First-principles data

Formula	Symmetry	Method	Volume [Å³/atom]	experimental value
ordered Cs0.25K0.25Na0.5MgBi	No. 107	PBEsol	33.3	-
scandium copper sulfide (ScCuS2)	No. 156	r2SCAN	18.1	volume 18.40 Å³/atom (diffraction)
Zr-Ag-Au-Zn compound Zr4AgAu3Zn8	No. 44	HSE06	17.2	-
barium indium germanide (BaInGe)	No. 156	PBEsol	30.5	-
V-Mo-In compound V6Mo5In	No. 71	PBEsol	14.4	-
Ta-Mo-W-Co compound Ta6Mo2W3Co	No. 71	HSE12	16.3	-
AlSF	No. 156	PET-MAD-S 1.6+D3(BJ) (machine-learned potential)	18.7	-
Sc-Pd-Ga compound ScPdGa	No. 62	MACE-MPA-0 (machine-learned potential)	17.6	-
Co3FeLa2As2N2	No. 8	PBEsol	14.0	-
V-Ru-Ni-Ga compound VRuNiGa	No. 119	MACE-MPA-0 (machine-learned potential)	13.0	-
Sc-Ir-Rh compound Sc4Ir2Rh	No. 166	PET-OMAD-S (machine-learned potential)	18.2	-
ordered CdSiAs0.5P1.5	No. 5	PBEsol	21.5	-
ordered K0.2Na0.8I	No. 71	r2SCAN	36.0	-
Ta8Ag	C2/m	r2SCAN	17.9	-
fluorite CaF2	-	PBEsol	13.3	volume 13.59 Å³/atom (diffraction)
Nb-Ni compound NbNi	No. 123	PBEsol	13.8	-